BLYP gives HoAu₃ [Pmmn, no. 59] a volume of 21.6 Å³/atom. When it is measured, the volume is 19.13 Å³/atom (diffraction).
GGA-PBE gives chalcopyrite ZnSiAs₂ a calculated band gap of 0.89 eV. Experiment gives it a band gap of 1.7 eV.